α-silicon nitride [No. 159] by DFT (PBE) => calculated smallest direct gap 4.775 eV [experimental value: optical gap 5.6 eV (powder, diffuse reflectance edge)]
W4S5Se3 [P3m1], -3% biaxial strain in the (0001) plane, other dimensions held by HSE06@PBE => calculated smallest direct gap 2.234 eV
Ge3Si5 [P3m1], -0.5% biaxial strain in the (0001) plane by HSE06 hybrid DFT => calculated smallest direct gap 1.357 eV
ordered GeS₀.₅Te₀.₅ [No. 8], -2.25% biaxial strain in the (100) plane by PBE0@PBE (remark: doubtful: the step to a band edge, which was taken from another method's bands, may not hold here) => calculated smallest direct gap 1.125 eV
ordered GeS₀.₂₅Se₀.₇₅ [No. 6], on the lattice of Sn4SSe3 by rSCAN => calculated smallest direct gap 1.284 eV
Ge₂SiN₄ [No. 9], +2.4% biaxial strain in the (001) plane by HSE06@PBE => calculated smallest direct gap 3.652 eV
ordered Mg₀.₅Cd₀.₅SO₄ [No. 38] by PBEsol+D3(BJ) => calculated smallest direct gap 4.544 eV
hafnium oxysulfide [No. 198], +1.5% biaxial strain in the (001) plane by DFT (PBEsol) => calculated smallest direct gap 3.402 eV
Y2InGaO6 [P-6m2], on the lattice of Sc2InGaO6 by DFT (PBEsol) => calculated smallest direct gap 2.787 eV
SnZr₂Sr₃O₉ [No. 123] by DFT (PBE) => calculated smallest direct gap 3.054 eV
ZnSnO2 [P4/nmm] by HSE06@PBE => calculated smallest direct gap 2.070 eV
ordered SnS₀.₇₅Se₁.₂₅ [No. 8] by HSE06@PBE => calculated smallest direct gap 1.393 eV
cubic rubidium fluosilicate by RPBE => calculated smallest direct gap 6.622 eV
AlIn₂As₃ [No. 119], -2% uniaxial strain along [110] by HSE06@PBE => calculated smallest direct gap 0.883 eV
hexagonal Rb3Sb [P63/mmc], -1.2% biaxial strain in the (0001) plane by PBE0@PBE => calculated smallest direct gap 1.476 eV [experimental value: Rb3Sb (cubic, Li3Bi type, Fm-3m): band gap 1.0 eV (p-type)]
lanthanum niobate [No. 88], +1.5% biaxial strain in the (001) plane by HSE06 hybrid DFT => calculated smallest direct gap 5.708 eV [experimental value: unstrained LaNbO4 (monoclinic fergusonite, C2/c): band gap 4.35 eV (powder, UV-vis diffuse reflectance)]
Cd₃S₂Se [No. 156], -1.5% biaxial strain in the (0001) plane by DFT-LDA => calculated smallest direct gap 0.365 eV
ordered Ga₄Sn₀.₅Ge₀.₅O₈ [No. 2] by SCAN => calculated smallest direct gap 2.741 eV
zirconium orthosilicate [No. 141], -0.75% uniaxial strain along [001] by PBE0@PBE => calculated smallest direct gap 7.959 eV
ordered W₀.₅Mo₀.₅S₂, atomically thin sheet by GLLB-SC => calculated smallest direct gap 2.322 eV
SnHfO₄ [No. 65], +1.6% biaxial strain in the (001) plane by DFT (PBE) => calculated smallest direct gap 2.070 eV
ordered Sn₀.₅Ge₀.₅Se₁.₂₅S₀.₇₅, atomically thin sheet, -1.2% biaxial strain in its plane by HSE06@PBE (remark: doubtful: the step to a band edge, which was taken from another method's bands, may not hold here) => calculated smallest direct gap 0.933 eV
ordered Al₀.₇₅In₀.₂₅N [No. 215], at 4.5 GPa by GW (G₀W₀@PBE) => calculated smallest direct gap 3.878 eV
cubic GeTiO₃ by GW (G₀W₀@PBE) => calculated smallest direct gap 3.361 eV